{"compound": "CuAu-type LiBi", "method": "r²SCAN", "formation energy per atom [eV/atom]": -0.41}
{"compound": "As2PTe3", "space_group": "P-3m1", "method": "r2SCAN+rVV10", "formation energy per atom [eV/atom]": 0.11}
{"compound": "RaAg2SiTe4", "space_group": "I222", "method": "r²SCAN", "formation energy per atom [eV/atom]": -0.62}
{"compound": "Sn2Si5C6Ge", "space_group": "R3m, #160", "system": "under 7.5 GPa pressure", "method": "SevenNet-0 (machine-learned potential)", "mean atomic volume [Å³ per atom]": 12.8}
{"compound": "Sr4CuAuSb2", "space_group": "P4/mmm", "method": "PBEsol+D3(BJ)", "mean atomic volume [Å³ per atom]": 27.5}
{"compound": "BaAgAlF6", "space_group": "P312, #149", "system": "under 3 GPa pressure", "method": "GGA-PBEsol", "conduction-band effective mass [mₑ]": 0.58}
{"compound": "A15 Nb3Sn", "system": "-1% (110) biaxial strain", "method": "r2SCAN-L", "remark": "doubtful: the cells may differ in a second way, such as a distortion that only some of them made, so their differences needn't come from the stated change", "DOS within ~0.2 eV of EF [states/eV per atom]": 1.336}
{"compound": "MgPbSnS3", "space_group": "P3m1, #156", "method": "evGW0@r2SCAN", "calculated electronic band gap [eV]": 0.57}
{"compound": "ScRu2GeSi", "space_group": "I4mm, #107", "method": "SevenNet-0 (machine-learned potential)", "shear modulus (VRH average) [GPa]": 30.41, "modulus of elasticity (Hill average) [GPa]": 85.51, "elastic stiffness constant C11 [GPa]": 204.1, "elastic stiffness constant C12 [GPa]": 120.1, "elastic stiffness constant C13 [GPa]": 124.0, "elastic stiffness constant C33 [GPa]": 217.9}
{"compound": "Fe5Pb", "space_group": "P-3m1", "system": "spins ferromagnetic", "method": "PBEsol+SOC", "total magnetic moment per atom [μB per atom]": 1.93}
{"compound": "Ni4CuAl3", "space_group": "Pmmm, #47", "method": "SevenNet-0 (machine-learned potential)", "mean atomic volume [Å³ per atom]": 11.8}
{"compound": "C6H6N2O4S", "space_group": "Cc, #9", "method": "rVV10", "remark": "doubtful", "orientationally averaged effective hole mass (harmonic average) [mₑ]": 3.089}
{"compound": "gamma-Si3N4", "space_group": "Fd-3m, #227", "system": "-0.8% strain applied along the [110] axis", "method": "r2SCAN0", "calculated electronic band gap [eV]": 5.87, "experiment": "unstrained Si3N4 (cubic spinel, Fd-3m): band gap 4.8 eV (powder, soft X-ray absorption and emission spectroscopy)"}
{"compound": "Mn2GeI6", "space_group": "P-31m, #162", "method": "LDA", "remark": "without LO-TO splitting", "highest phonon wavenumber at q = 0 (without LO–TO splitting) [cm-1]": 182}
{"compound": "BaCo6As2", "space_group": "P4/mmm, #123", "system": "+2.4% (001) biaxial strain", "method": "MGGAC", "total magnetic moment per atom [μB per atom]": 1.17}
{"compound": "In3Ga3Sb5As", "space_group": "Pm", "method": "HSE06", "density ρ [g/cm3]": 5.275, "average nearest-neighbor distance [Å]": 2.644, "cell length a [Å]": 7.634, "b [Å]": 13.36, "c lattice constant [Å]": 7.637, "conventional unit cell angle β [°]": 90.83}
{"compound": "Zr2PtS6", "space_group": "P-3m1", "method": "revTPSS", "orientationally averaged effective hole mass (harmonic average) [mₑ]": 1.057}
{"compound": "HgTiPt6", "space_group": "P4/mmm, #123", "method": "PET-OMat-S (machine-learned potential)", "remark": "without LO-TO splitting", "highest phonon wavenumber at q = 0 (without LO–TO splitting) [cm-1]": 224}
{"compound": "Zn4SnSiO8", "space_group": "P3m1, #156", "method": "r²SCAN", "remark": "doubtful", "orientationally averaged effective hole mass (harmonic average) [mₑ]": 1.486}
{"compound": "NS2", "space_group": "Im-3, #204", "method": "MACE-MPA-0+D3(BJ) (machine-learned potential)", "bulk modulus [GPa]": 19}
{"compound": "Mn3P", "space_group": "I-4, #82", "system": "-1.6% strain applied along the [001] axis", "method": "GGA-PBEsol", "DOS within ~0.4 eV of EF [states/eV per atom]": 1.159, "near-EF spin polarization [%]": 0.39, "maximum site-projected spin moment [μ_B]": 0.863, "strain energy per atom [meV atom⁻¹]": 2.963, "longitudinal stress in uniaxial tension (+) or compression (−) [GPa]": -6.151}
{"compound": "ordered Sr0.25Ca0.75Ag", "space_group": "P3m1, #156", "method": "r2SCAN+rVV10", "DOS within ~0.2 eV of EF [states/eV per atom]": 0.557}
{"compound": "Pb4CdSe5", "space_group": "I4/mmm, #139", "method": "GFN1-xTB (tight binding)", "mean atomic volume [Å³ per atom]": 25.9}
{"compound": "SrLa2TiO6", "space_group": "R-3, #148", "method": "SevenNet-l3i5 (machine-learned potential)", "formation energy per atom [eV/atom]": -3.20}